{"compound": "AgAu", "space_group": "Pm-3m, cubic", "system": "1/1 SL", "method": "PBEsol+D3", "computed electronic band gap [eV]": 0.0}
{"compound": "TaMoCr2C2", "space_group": "Pm, monoclinic", "method": "OFR2", "remark": "doubtful: it includes the strain energy of another functional's geometry", "heat of formation [eV atom⁻¹]": -0.2}
{"compound": "TlKCdO2", "space_group": "I4mm, tetragonal", "method": "hybrid DFT (HSE06)", "ρ [g/cm³]": 5.765, "average nearest-neighbour interatomic distance [Å]": 2.159, "a-axis length [Å]": 4.111, "unit-cell parameter c [Å]": 13.22, "average distance from Tl to its 5 nearest neighbors [Å]": 2.816}
{"compound": "PtAlIn", "space_group": "P4/mmm, tetragonal", "system": "2/2 SL", "method": "DFT (r2SCAN)", "ρ [g/cm³]": 9.581, "average nearest-neighbour interatomic distance [Å]": 2.629, "a-axis length [Å]": 4.329, "unit-cell parameter c [Å]": 12.46, "average distance from In to its 4 nearest neighbors [Å]": 2.779, "average distance from Al to its 4 nearest neighbors [Å]": 2.564}
{"compound": "Ba2SrMgSe4", "space_group": "P2/m, monoclinic", "method": "HSE12", "computed electronic band gap [eV]": 3.0}
{"compound": "MgAuB4", "space_group": "P6/mmm", "system": "1 + 1 superlattice", "method": "WC", "atomic volume [Å³ per atom]": 10}
{"compound": "ordered ZrIn0.5Ga0.5", "space_group": "Cmmm, orthorhombic", "method": "DFT-PBEsol", "optical reflectance for 589 nm light [%]": 48.24, "index of refraction n for 589 nm light": 3.124, "extinction coefficient k at 589 nm": 2.671, "index of refraction n for 193 nm light": 1.333, "extinction coefficient k at 193 nm": 2.809}
{"compound": "FeCo3Ga2", "space_group": "Cmmm, orthorhombic", "method": "WC", "remark": "doubtful: it includes the strain energy of another functional's geometry", "heat of formation [eV atom⁻¹]": -0.2}
{"compound": "Pt2Mo-type MoNi2", "space_group": "Immm, orthorhombic", "method": "DFT-PBEsol", "elastic-constant Debye temperature T_D [K]": 479.8}
{"compound": "Te2As2S", "system": "2D sheet, bilayer, parallel stacking, Te over S", "method": "r2SCAN+D3(BJ)", "electron affinity [eV]": 4.0}
{"compound": "W4RuRhAg2", "space_group": "P4/mmm, tetragonal", "system": "1/1 SL", "method": "rVV10", "remark": "doubtful: it includes the strain energy of another functional's geometry", "heat of formation [eV atom⁻¹]": 0.4}
{"compound": "Pt4CoNi", "space_group": "P4/nmm", "method": "DFT (LDA)", "D(E) averaged from about 0.4 eV below to about 0.4 eV above E_F [states/eV per atom]": 1.355, "degree of spin polarisation around E_F [%]": -26.87, "largest on-site spin moment [Bohr magnetons]": 1.875}
{"compound": "Sr2CdNBi", "space_group": "P4/mmm", "method": "PET-MAD-S 1.6 (machine-learned potential)", "isotropic shear modulus μ (Hill approximation) [GPa]": 36.27, "E_VRH [GPa]": 88.50, "single-crystal elastic constant C11 [GPa]": 99.25, "single-crystal elastic constant C12 [GPa]": 12.81, "single-crystal elastic constant C13 [GPa]": 39.49, "single-crystal elastic constant C33 [GPa]": 95.38}
{"compound": "boron monoselenide (BSe)", "system": "2D sheet, bilayer, parallel stacking, Se over B", "method": "MS-B86bl", "electron affinity [eV]": 2.8}
{"compound": "TaMoCoRh", "space_group": "Pmmm, orthorhombic", "method": "PET-OMat-S (machine-learned potential)", "bulk modulus [GPa]": 232}
{"compound": "MnCoZn2", "space_group": "P4/mmm, tetragonal", "method": "MACE-MPA-0 (machine-learned potential)", "single-crystal elastic constant C44 [GPa]": 89.61, "isotropic Poisson ratio (VRH)": 0.334}
{"compound": "HfZr2Rh3", "space_group": "Immm, orthorhombic", "method": "PET-MAD-S 1.6 (machine-learned potential)", "isotropic shear modulus μ (Hill approximation) [GPa]": 50.53, "E_VRH [GPa]": 137.6, "isotropic Poisson ratio (VRH)": 0.362, "polycrystalline longitudinal sound velocity [km s⁻¹]": 4.755, "isotropic aggregate V_S [km s⁻¹]": 2.213, "elastic-constant Debye temperature T_D [K]": 283.3}
{"compound": "TiSnS4", "space_group": "P222_1, orthorhombic", "system": "2/2 SL", "method": "DFT-PBEsol", "hole eff. mass (directional harmonic avg.) [mₑ]": 1.527}
{"compound": "ZrGeO4", "space_group": "I41/amd", "method": "TM", "computed electronic band gap [eV]": 4.6}
{"compound": "V3Mo3Sn2", "space_group": "R-3, rhombohedral", "system": "2/2 SL", "method": "DFT-PBEsol", "bulk modulus [GPa]": 209}
{"compound": "ordered CaSnAs0.5P0.5", "space_group": "P4mm, tetragonal", "method": "DFT (r2SCAN)", "heat of formation [eV atom⁻¹]": -0.9}
{"compound": "SrPbH2O2ClBr", "space_group": "P3m1, trigonal", "system": "2/2 SL", "method": "hybrid DFT (HSE06)", "computed electronic band gap [eV]": 3.9}
{"compound": "Zn2VSe2S2", "space_group": "C2, monoclinic", "system": "1/1 SL", "method": "optPBE-vdW", "optical reflectance for 589 nm light [%]": 31.15, "index of refraction n for 589 nm light": 3.423, "extinction coefficient k at 589 nm": 0.570, "index of refraction n for 193 nm light": 2.154, "extinction coefficient k at 193 nm": 1.365}
{"compound": "MnCoSi", "space_group": "Pnma, orthorhombic", "method": "PBEsol+DMFT", "max. long-lived d moment (PM state) [Bohr magnetons]": 2.529, "highest instantaneous on-site magnetic moment of the d electrons [Bohr magnetons]": 2.951}
{"compound": "PtGe2", "space_group": "Fm-3m", "method": "DFT (r2SCAN)", "atomic volume [Å³ per atom]": 18, "lab value": "PtGe2 (Pnnm): volume 17.39 Å³/atom (diffraction)"}
{"compound": "PbSnSe2", "system": "sheet", "method": "hybrid DFT (HSE06)", "computed lowest direct band-gap energy E_dir [eV]": 1.454}
{"compound": "YScC3N6", "space_group": "Cm", "system": "1 + 1 superlattice", "method": "DFT (r2SCAN)", "remark": "doubtful", "hole eff. mass (directional harmonic avg.) [mₑ]": 1.401}
{"compound": "Mg2CoRhGa3", "space_group": "P2/m, monoclinic", "system": "2/2 SL", "method": "PET-OMat-S (machine-learned potential)", "atomic volume [Å³ per atom]": 16}
{"compound": "diindium sulfide (In2S)", "space_group": "R-3m, rhombohedral", "method": "hybrid DFT (HSE06)", "D(E) averaged from about 0.4 eV below to about 0.4 eV above E_F [states/eV per atom]": 0.292}
{"compound": "LaCuHgAu", "space_group": "Amm2", "system": "1 + 1 superlattice", "method": "DFT (r2SCAN)", "atomic volume [Å³ per atom]": 23}
{"compound": "MoWIrPt5", "space_group": "Cm, monoclinic", "system": "2/2 SL", "method": "PET-OMat-S (machine-learned potential)", "heat of formation [eV atom⁻¹]": -0.2}
{"compound": "Ta4Al3Si3", "space_group": "P2/c, monoclinic", "system": "2/2 SL", "method": "DFT (r2SCAN)", "D(E) averaged from about 0.4 eV below to about 0.4 eV above E_F [states/eV per atom]": 0.383}